First-principles data

- orthorhombic MoNbO₈V₂ (Cmmm, No. 65), [001] axis strained uniaxially by -0.8%: PBEsol longest distance from V to its first shell of neighbours 1.951 Å, mean transverse strain 0.212 %
- monoclinic SbAs (antimony arsenide) (P2₁/m, No. 11): HSE06 (remark: doubtful: it includes the strain energy of another functional's geometry) energy relative to the R3m order 94.74 meV/atom
- CsCl (Pm-3m): PET-OMAD-S (machine-learned potential) (remark: without LO-TO splitting) top optical phonon 91 cm-1; vs lab value: CsCl (Pm-3m): highest zone-centre phonon 101 cm⁻¹ (film, far-infrared transmission)
- chalcopyrite BeGeP₂, [001] axis strained uniaxially by -3%: SCAN volume 17.2 Å³/atom
- SnSiGe2 (Cm): PET-OMat-S (machine-learned potential) volume 25.7 Å³/atom
- rhombohedral C₂CrTi (R-3m, No. 166), [0001] axis strained uniaxially by -2.4%: PET-OMat-S (machine-learned potential) energy relative to the unstrained cell 6.343 meV/atom, uniaxial stress, positive in tension -8.837 GPa
- tetragonal O₆SnWYb (P4mm, No. 99): r2SCAN calculated band gap 0.00 eV
- orthorhombic NbP₂Ta (Pmm2, No. 25): PBEsol lattice constant a 3.288 Å, lattice constant b 3.318 Å, lattice constant c 5.695 Å, density 8.976 g/cm³, mean distance to the nearest neighbour 2.520 Å, shortest distance from P to its first shell of neighbours 2.519 Å
- ZnSnO2 (Imma): MACE-MPA-0+D3(BJ) (machine-learned potential) energy of formation -1.32 eV/atom
- CuCr2Se4 (Fd-3m), +0.8% uniaxial strain along [001]: PBE density of states within about 0.4 eV of the Fermi level 0.329 states/eV per atom, spin polarisation near the Fermi level 62.66 %, largest spin moment on one atom 2.982 μB; vs lab value: unstrained CuCr2Se4 (spinel, Fd-3m): ordered moment 2.8079 μB (for Cr, 4.2 K, B site)
- tetragonal Al₂Co₂Cu (I4/mmm, No. 139): r2SCAN (remark: doubtful: it includes the strain energy of another functional's geometry) energy of formation -0.27 eV/atom
- LaAlSc2O6 (R32), on the lattice of LaSbSc2O6: PBEsol calculated smallest direct gap 2.772 eV
- tetragonal Fe₂LiNaSb₂ (P4mm, No. 99): MACE-MPA-0 (machine-learned potential) lowest optical phonon at the zone centre (negative if imaginary) 27.73 cm⁻¹
- CrN (I4/mmm), -2.4% uniaxial strain along [110], other dimensions held: revPBE net moment 0.00 μB/atom
- tetragonal LaLiO₇V₂ (I-4m2, No. 119), [110] axis strained uniaxially by +2%: r2SCAN energy relative to the unstrained cell 3.106 meV/atom, uniaxial stress, positive in tension 4.048 GPa
- hexagonal AlAs₄B₃ (P-6m2, No. 187): r2SCAN+rVV10 mean electron mass 0.31 m_e
- monoclinic Ge₂PdPt₃Si₂ (Pm, No. 6), [100] axis strained uniaxially by -0.8%: PET-OMAD-S (machine-learned potential) energy relative to the unstrained cell 0.362 meV/atom, uniaxial stress, positive in tension -0.944 GPa
- β-tin nitride (P6₃/m, No. 176): PBE0@PBE calculated band gap 1.94 eV; vs lab value: Sn3N4 (γ, spinel, Fd-3m): band gap 1.55 eV
- tetragonal CoIrNiSi₆ (I4mm, No. 107), 12 GPa: TPSS density of states within about 0.2 eV of the Fermi level 0.258 states/eV per atom
- tetragonal HfLaLiO₆Zr (I-4, No. 82): PBE lattice constant a 5.694 Å, lattice constant c 8.292 Å, density 6.320 g/cm³, mean distance to the nearest neighbour 2.166 Å
- PbGe7 (Pmm2): GFN1-xTB (tight binding) (remark: without LO-TO splitting) top optical phonon 224 cm-1
- tetragonal Ge₂Si₂VW (P4/mmm, No. 123), (001) plane strained biaxially by +2%: optB88-vdW density of states within about 0.2 eV of the Fermi level 0.377 states/eV per atom, energy relative to the unstrained cell 11.88 meV/atom, mean in-plane stress, positive in tension 6.303 GPa
- tetragonal CuMo (P4/nmm, No. 129), same cell size and shape as TiCu: SCAN calculated band gap 0.00 eV
- triclinic CuMnO₂ (P-1, No. 2), 4.5 GPa: HSE03 net moment 0.00 μB/atom
- Bi2PS3 (P-3m1), at 1 GPa: PET-MAD-S 1.6 (machine-learned potential) volume 22.0 Å³/atom
- alpha-lithium aluminate (R-3m, No. 166), (0001) plane strained biaxially by -2.4%: PBE (remark: without LO-TO splitting) top optical phonon 735 cm-1
- tetragonal Co₃O₉P₂ (I4cm, No. 108): r2SCAN net moment 0.21 μB/atom
- tetragonal Co₆TaTi (P4/mmm, No. 123), [100] axis strained uniaxially by +3%: EAM (force field) volume 12.6 Å³/atom
- rhombohedral As₂Ga₅P₃ (R3m, No. 160), (0001) plane strained biaxially by -0.75%: PBE volume 21.7 Å³/atom
- orthorhombic Mg₃O₄Zn (Cmmm, No. 65): PBE mean electron mass 0.30 m_e
- rhombohedral AsPSeTe₂ (R3m, No. 160): PBE+D3(BJ) energy of formation 0.01 eV/atom
- orthorhombic Ge₄Mo₃Si₄V (Imm2, No. 44): revTPSS energy of formation -0.46 eV/atom